Computed values

crystal  symmetry  case  functional  remark  result  observed
ScMnCo2C (scandium manganese cobalt carbide)  P2/m  neutral vacancy on the Co sublattice (V_Co), periodic cell with 30 atoms  DFT (r2SCAN)  -  density of states N(E) averaged over approximately EF ± 0.4 eV 0.637 states/eV per atom; spin polarization near the Fermi level -12.84 %; total magnetization of the cell 20.32 μB; maximum spin magnetic moment on a single atom 2.393 μB  -
intermetallic Y12Ni6Sn  Im-3  neutral Sn-on-Ni antisite (Sn_Ni), periodic cell with 38 atoms  DFT (LDA)  -  density of states N(E) averaged over approximately EF ± 0.4 eV 0.846 states/eV per atom  -
TaSe3  P21/m  -  hybrid DFT (HSE06)  -  density of states N(E) averaged over approximately EF ± 0.4 eV 0.122 states/eV per atom  -
ZrTiSeTe3  Pm  In substituting for Ti, 1 in 4  r2SCAN+D3(BJ)  -  density of states N(E) averaged over approximately EF ± 0.4 eV 0.280 states/eV per atom  -
Zr5Si3  Fmmm  Al substituting for Si (9-fold site), 1 in 12  MS1  -  density of states N(E) averaged over approximately EF ± 0.4 eV 0.929 states/eV per atom  -
Ag3CuZn12  P4/mmm  Cd substituting for Zn (site 2 of 5), 4.17% Cd  DFT (PBEsol)  -  density of states N(E) averaged over approximately EF ± 0.4 eV 0.283 states/eV per atom  -
Zr2TaWC4 (zirconium tantalum tungsten carbide)  P2/m  neutral Ta-on-W antisite (Ta_W), periodic cell with 32 atoms  DFT (PBEsol)  -  density of states N(E) averaged over approximately EF ± 0.4 eV 0.290 states/eV per atom  -
MnRu2Sb (manganese ruthenium antimonide)  Fm-3m  -  revTPSS  -  density of states N(E) averaged over approximately EF ± 0.4 eV 0.560 states/eV per atom; spin polarization near the Fermi level 90.15 %; maximum spin magnetic moment on a single atom 3.492 μB  ordered moment 4.4 μB (for Mn, neutron diffraction)
intermetallic Ir2Ni8Zn  C2/m  -  hybrid DFT (HSE06)  -  density of states N(E) averaged over approximately EF ± 0.4 eV 0.738 states/eV per atom  -
intermetallic Zr5Pt3  P63/mcm  Mo incorporated on the Zr sublattice (Mo_Zr) (8-fold site), 1 out of 20  DFT (PBEsol)  -  density of states N(E) averaged over approximately EF ± 0.4 eV 1.016 states/eV per atom  -
PdAgF4 (palladium silver fluoride)  P21/c  -  HISS+SOC  doubtful: a missing or small moment may come from starting with too little spin, or none  density of states N(E) averaged over approximately EF ± 0.4 eV 0.125 states/eV per atom  -
ZrRh6Ge4 (zirconium rhodium germanide)  P-6m2  Sn incorporated on the Ge sublattice (Sn_Ge) (6-fold site), 12.5% Sn substitution  r2SCAN-L  -  density of states N(E) averaged over approximately EF ± 0.4 eV 0.486 states/eV per atom  -
NbMo3Se8 (niobium molybdenum selenide)  P-6m2  P incorporated on the Se sublattice (P_Se) (site 2 of 4), 1 out of 24  GFN1-xTB (tight binding)  doubtful: it relaxed to a cell whose proportions differ from the given one's by over 8%  density of states N(E) averaged over approximately EF ± 0.4 eV 0.491 states/eV per atom  -
intermetallic Mg4Au3Bi  R-3m  Pt incorporated on the Au sublattice (Pt_Au) (8-fold site), 8.33% Pt substitution  AM05  -  density of states N(E) averaged over approximately EF ± 0.4 eV 0.292 states/eV per atom  -
ScCu2O4 (scandium copper oxide)  C2/c  -  GAM  doubtful: the cells may differ in a second way, such as a distortion that only some of them made, so their differences needn't come from the stated change  density of states N(E) averaged over approximately EF ± 0.4 eV 0.410 states/eV per atom  -
intermetallic VMoIr6  P-6m2  neutral vanadium-on-Ir antisite (site 2 of 2), periodic cell with 24 atoms  DFT (r2SCAN)  -  density of states N(E) averaged over approximately EF ± 0.4 eV 0.610 states/eV per atom  -
intermetallic Ca3Pd8Au  R3m  Zn incorporated on the Au sublattice (Zn_Au), 1 out of 4  DFT (r2SCAN)  -  density of states N(E) averaged over approximately EF ± 0.4 eV 0.517 states/eV per atom  -
intermetallic Ru2Co3Al5  P4/mmm  neutral Ru-on-Co antisite (Ru_Co) (14-fold site), periodic cell with 40 atoms  GAM  doubtful  density of states N(E) averaged over approximately EF ± 0.4 eV 0.608 states/eV per atom  -
B2 RhAl  Pm-3m  Y substituting for Rh, 1 in 16  DFT (PBEsol)  -  density of states N(E) averaged over approximately EF ± 0.4 eV 0.358 states/eV per atom  -
intermetallic Ti3Ir2NiAl3  P-62m  neutral vacancy on the Ti sublattice (V_Ti), periodic cell with 27 atoms  r2SCAN+rVV10  -  density of states N(E) averaged over approximately EF ± 0.4 eV 0.526 states/eV per atom  -
KNa2NiO2  I4/mmm  Mn substituting for Ni, 1 in 5  DFT (r2SCAN)  doubtful: the cells may be in different spin or electronic states, so their differences needn't come from the stated change  density of states N(E) averaged over approximately EF ± 0.4 eV 0.090 states/eV per atom; spin polarization near the Fermi level -98.99 %  -
Nb2Al3  Fdd2  -  GAM  -  density of states N(E) averaged over approximately EF ± 0.4 eV 0.547 states/eV per atom  -
TaNbCSe2  Cm  -  rVV10  -  density of states N(E) averaged over approximately EF ± 0.4 eV 0.256 states/eV per atom; formation energy referenced to the R-3m phases of Nb2CSe2 and Ta2CSe2 -3.245 meV/atom  -
MgZr3Pt2PdIn2  Cm  -  hybrid DFT (HSE06)  -  density of states N(E) averaged over approximately EF ± 0.4 eV 0.336 states/eV per atom  -